Benchmark for rock-salt LaSe (Fm-3m)

### Cohesive energy
| source | value | notes |
|---|---|---|
| r2SCAN meta-GGA | 5.49 eV/atom | calculated |
| DFT (PBE) | 5.42 eV/atom | calculated |
| r²SCAN+rVV10 | 5.74 eV/atom | calculated |
| measured | 1062 kJ/mol, or 5.503 eV per atom | extrapolated to 0 K from high temperature, Knudsen effusion mass spectrometry |

### Electron-phonon coupling
| source | value | notes |
|---|---|---|
| linear response in PBEsol | 0.36 | calculated |
| DFT (PBEsol) | 0.372 | calculated |
| r2SCAN meta-GGA | 0.459 | calculated |
| linear response in r²SCAN | 0.46 | calculated |
| measured | 0.42 | by McMillan's formula, quoted in Table S2 with specific-heat data |

### Lattice constant a
| source | value | notes |
|---|---|---|
| PBE0 | 6.076 Å | calculated |
| DFT (PBEsol) | 6.02 Å | calculated |
| r2SCAN meta-GGA | 6.105 Å | calculated |
| r²SCANh | 6.097 Å | calculated |
| optB88-vdW | 6.103 Å | calculated |
| vdW-DF2 | 6.284 Å | calculated |
| DFT-LDA | 5.978 Å | calculated |
| AM05 | 6.025 Å | calculated |
| LAK | 6.199 Å | calculated |
| MS2 | 6.06 Å | calculated |
| HSE06 hybrid DFT | 6.064 Å | calculated |
| HSEsol | 6.023 Å | calculated |
| DFT (PBE) | 6.104 Å | calculated |
| PBE+D3 | 6.034 Å | calculated |
| measured | 6.063 Å | X-ray diffraction |
| measured | 6.067 Å | fcc |
| measured | 6.066 Å | NaCl type |
| measured | 6.048 Å | diffraction |

### Volume
| source | value | notes |
|---|---|---|
| MACE-MPA-0 (a learned potential that was trained on PBE), at its own relaxed structure and not DFT's | 28.38 Å³/atom | calculated |
| WC | 27.39 Å³/atom | calculated |
| HSE06 hybrid DFT | 27.88 Å³/atom | calculated |
| r2SCAN meta-GGA | 28.46 Å³/atom | calculated |
| MS2 | 27.87 Å³/atom | calculated |
| DFT (PBEsol) | 27.27 Å³/atom | calculated |
| DFT-LDA | 26.72 Å³/atom | calculated |
| r²SCAN+D4 | 28.21 Å³/atom | calculated |
| MACE-MPA-0 (machine-learned potential) | 28.38 Å³/atom | calculated |
| r²SCAN+D3(BJ)-ATM | 28.12 Å³/atom | calculated |
| PBE+D3(BJ) | 27.49 Å³/atom | calculated |
| PET-OMATPES (a learned potential that was trained on r²SCAN), at its own relaxed structure and not DFT's | 28.33 Å³/atom | calculated |
| PBE0 | 28.04 Å³/atom | calculated |
| r²SCANh | 28.32 Å³/atom | calculated |
| measured | 27.65 Å³/atom | diffraction |
| measured | 27.82 Å³/atom | diffraction |

### Band gap
| source | value | notes |
|---|---|---|
| PBE+D4 | 0.00 eV | calculated |
| DFT (PBE) | 0.00 eV | calculated |
| LDA (VWN) | 0.00 eV | calculated |
| optPBE-vdW | 0.00 eV | calculated |
| r²SCAN+D3(BJ)-ATM | 0.00 eV | calculated |
| PW91+SOC | 0.00 eV | calculated |
| r2SCAN meta-GGA | 0.00 eV | calculated |
| TPSS | 0.00 eV | calculated |
| HSEsol | 0.00 eV | calculated |
| PW91 | 0.00 eV | calculated |
| WC | 0.00 eV | calculated |
| DFT-LDA | 0.00 eV | calculated |
| HSE06 hybrid DFT | 0.00 eV | calculated |
| DFT (PBEsol) | 0.00 eV | calculated |
| measured | 0 eV | NaCl type, a metal, no gap |

### Bulk modulus
| source | value | notes |
|---|---|---|
| DFT (PBE) | 69.38 GPa | calculated |
| PET-MAD-S 1.6 (machine-learned potential) | 76.86 GPa | calculated |
| DFT-LDA | 83.57 GPa | calculated |
| CHGNet 0.3.0 (machine-learned potential) | 71.87 GPa | calculated |
| DFT (PBEsol) | 78.07 GPa | calculated |
| PET-OMAD-S (machine-learned potential) | 85.52 GPa | calculated |
| r²SCAN+rVV10 | 76 GPa | calculated |
| r2SCAN meta-GGA | 73.07 GPa | calculated |
| MACE-MPA-0 (machine-learned potential) | 67.21 GPa | calculated |
| SevenNet-l3i5 (machine-learned potential) | 75.15 GPa | calculated |
| measured | 74 GPa | - |